Computed values

At the GGA-PBE level, ZrAl2 (Fd-3m) (remark: doubtful: differences from other cells or methods may come from unequal k-meshes, smearings or other settings) shows a polycrystalline longitudinal sound velocity of 7.222 km s⁻¹, a speed of sound (shear waves, polycrystal) of 4.499 km s⁻¹ and an elastic-constant Debye temperature TD of 565.8 K.
At the LDA level, antiperovskite Sr3PbO (Pm-3m) shows a polycrystalline longitudinal sound velocity of 4.110 km s⁻¹, a speed of sound (shear waves, polycrystal) of 2.534 km s⁻¹ and an elastic-constant Debye temperature TD of 280.9 K.
According to GGA-PBE, Ba2PbSnO6 (Fm-3m) (remark: doubtful) has a polycrystalline longitudinal sound velocity of 5.335 km s⁻¹, a speed of sound (shear waves, polycrystal) of 3.137 km s⁻¹ and an elastic-constant Debye temperature TD of 414.3 K.
In experiments on unstrained Mg2Sn (Fm-3m), the Debye temperature is 240 K. According to vdW-DF-cx, antifluorite Mg2Sn (Fm-3m) (on the lattice of Mg2Pb) has a polycrystalline longitudinal sound velocity of 4.763 km s⁻¹, a speed of sound (shear waves, polycrystal) of 2.886 km s⁻¹ and an elastic-constant Debye temperature TD of 315.7 K.
At the SevenNet-0 (machine-learned potential) level, ThPt3 (Pm-3m) shows a polycrystalline longitudinal sound velocity of 3.562 km s⁻¹, a speed of sound (shear waves, polycrystal) of 1.455 km s⁻¹ and an elastic-constant Debye temperature TD of 183.5 K.
At the vdW-DF-C09 level, B2 MgAg shows a polycrystalline longitudinal sound velocity of 4.532 km s⁻¹, a speed of sound (shear waves, polycrystal) of 2.453 km s⁻¹ and an elastic-constant Debye temperature TD of 312.3 K.
At the GGA-PBEsol level, Rb2PtH6 (Fm-3m) (at the lattice parameters of Cs2PtH6) (remark: doubtful) shows a polycrystalline longitudinal sound velocity of 2.182 km s⁻¹, a speed of sound (shear waves, polycrystal) of 1.290 km s⁻¹ and an elastic-constant Debye temperature TD of 158.8 K.
When Nb (Im-3m) is measured, the longitudinal speed of sound is 5.03 km/s (ultrasonic), the transverse speed of sound is 2.039 km/s (bcc, polycrystal, textured, <110> along BD) and the Debye temperature is 276 K (bcc, calorimetric). According to CHGNet 0.3.0 (machine-learned potential), Nb (niobium metal) has a polycrystalline longitudinal sound velocity of 4.161 km s⁻¹, a speed of sound (shear waves, polycrystal) of 1.073 km s⁻¹ and an elastic-constant Debye temperature TD of 137.9 K.
When SnO2 (P42/mnm) is measured, the Debye temperature is 570 K. When SnO2 (cassiterite, P42/mnm) is measured, the longitudinal speed of sound is 6.95 km/s. When SnO2 (rutile, P42/mnm) is measured, the transverse speed of sound is 3.84 km/s. According to rigid-ion Morse (force field), pyrite-type stannic oxide has a polycrystalline longitudinal sound velocity of 7.319 km s⁻¹, a speed of sound (shear waves, polycrystal) of 4.148 km s⁻¹ and an elastic-constant Debye temperature TD of 615.4 K.
According to PW91, Zn4Te3S (Cc) (P1 configuration, 42% heteroatomic pairs) has a polycrystalline longitudinal sound velocity of 3.872 km s⁻¹, a speed of sound (shear waves, polycrystal) of 2.044 km s⁻¹ and an elastic-constant Debye temperature TD of 225.1 K.
When YPtSb (F-43m) is measured, the longitudinal speed of sound is 4.409 km/s (polycrystal, 92.4% dense, ultrasonic pulse echo), the transverse speed of sound is 2.512 km/s (polycrystal, 92.4% dense, ultrasonic pulse echo) and the Debye temperature is 283 K (polycrystal, 92.4% dense, from elastic constants, from ultrasonic pulse-echo speeds of sound). According to SevenNet-l3i5 (machine-learned potential), half-Heusler yttrium platinum antimonide has a polycrystalline longitudinal sound velocity of 4.019 km s⁻¹, a speed of sound (shear waves, polycrystal) of 2.012 km s⁻¹ and an elastic-constant Debye temperature TD of 232.2 K.
According to EAM (force field), Mo3Ag (Pm-3n) has a polycrystalline longitudinal sound velocity of 6.360 km s⁻¹, a speed of sound (shear waves, polycrystal) of 3.385 km s⁻¹ and an elastic-constant Debye temperature TD of 441.6 K.
At the MACE-MPA-0 (machine-learned potential) level, CsCl-type PdMg (Pm-3m) shows a polycrystalline longitudinal sound velocity of 4.431 km s⁻¹, a speed of sound (shear waves, polycrystal) of 2.239 km s⁻¹ and an elastic-constant Debye temperature TD of 296.2 K.
At the SevenNet-l3i5 (machine-learned potential) level, HfTaW4 (F-43m) shows a polycrystalline longitudinal sound velocity of 4.431 km s⁻¹, a speed of sound (shear waves, polycrystal) of 1.984 km s⁻¹ and an elastic-constant Debye temperature TD of 254.2 K.
According to GGA-PBEsol, Mg3ZnSe4 (Pm-3m) has a polycrystalline longitudinal sound velocity of 5.135 km s⁻¹, a speed of sound (shear waves, polycrystal) of 2.987 km s⁻¹ and an elastic-constant Debye temperature TD of 364.9 K.
Measurements on Ni (Fm-3m) find a longitudinal speed of sound of 5.63 km/s (293 K, isotropic solid), a transverse speed of sound of 3078 m/s (polycrystal, hard) and a Debye temperature of 440 K (calorimetric, fit at T near theta/2). According to PET-OMat-S (machine-learned potential), Ni (Fm-3m) has a polycrystalline longitudinal sound velocity of 6.045 km s⁻¹, a speed of sound (shear waves, polycrystal) of 3.207 km s⁻¹ and an elastic-constant Debye temperature TD of 483.3 K.
As measured, InP (F-43m) has a longitudinal speed of sound of 5.16 km/s, a transverse speed of sound of 3.1 km/s and a Debye temperature of 420 K. At the GGA-PBE level, wurtzite InP (P63mc) shows a polycrystalline longitudinal sound velocity of 4.691 km s⁻¹, a speed of sound (shear waves, polycrystal) of 2.595 km s⁻¹ and an elastic-constant Debye temperature TD of 289.1 K.
According to SevenNet-0 (machine-learned potential), Mg2Sb (Fm-3m) has a polycrystalline longitudinal sound velocity of 3.793 km s⁻¹, a speed of sound (shear waves, polycrystal) of 1.733 km s⁻¹ and an elastic-constant Debye temperature TD of 193.4 K.
In the lab, IrSb3 (Im-3) shows a longitudinal speed of sound of 4675 m/s (skutterudite, 298 K, ultrasonic), a transverse speed of sound of 2717 m/s (skutterudite, 298 K, ultrasonic) and a Debye temperature of 303 K (skutterudite). According to PET-OMAD-S (machine-learned potential), skutterudite iridium triantimonide has a polycrystalline longitudinal sound velocity of 4.363 km s⁻¹, a speed of sound (shear waves, polycrystal) of 2.486 km s⁻¹ and an elastic-constant Debye temperature TD of 281.5 K.
According to GFN1-xTB (tight binding), SnSi2Ge3 (Cm) (Cm ordered phase) has a polycrystalline longitudinal sound velocity of 5.087 km s⁻¹, a speed of sound (shear waves, polycrystal) of 2.693 km s⁻¹ and an elastic-constant Debye temperature TD of 308.7 K.
Experimentally, Pt (Fm-3m) has a longitudinal speed of sound of 4.075 km/s (298 K), a transverse speed of sound of 1.67 km/s (298 K) and a Debye temperature of 225 K. According to CHGNet 0.3.0 (machine-learned potential), Pt (platinum) has a polycrystalline longitudinal sound velocity of 3.640 km s⁻¹, a speed of sound (shear waves, polycrystal) of 1.153 km s⁻¹ and an elastic-constant Debye temperature TD of 156.1 K.
At the MACE-MPA-0 (machine-learned potential) level, Y3InO (Pm-3m) shows a polycrystalline longitudinal sound velocity of 4.746 km s⁻¹, a speed of sound (shear waves, polycrystal) of 2.807 km s⁻¹ and an elastic-constant Debye temperature TD of 328.3 K.
At the LDA level, Hg2SSe (P3m1) (remark: doubtful) shows a polycrystalline longitudinal sound velocity of 3.086 km s⁻¹, a speed of sound (shear waves, polycrystal) of 1.051 km s⁻¹ and an elastic-constant Debye temperature TD of 119.2 K.
According to EAM (force field), NiAu7 (Fm-3m) has a polycrystalline longitudinal sound velocity of 3.419 km s⁻¹, a speed of sound (shear waves, polycrystal) of 1.351 km s⁻¹ and an elastic-constant Debye temperature TD of 179.7 K.